| Crystal | Method | Remark | net magnetic moment μ [μ_B/atom] | experiment |
|---|---|---|---|---|
| isoferroplatinum (FePt3) | DFT-PBE | not the ground state | 1.08 | Fe0.25Pt0.75 (alloy, Fm-3m): saturation moment per atom = 0.94 μB (4.2 K, magnetization) |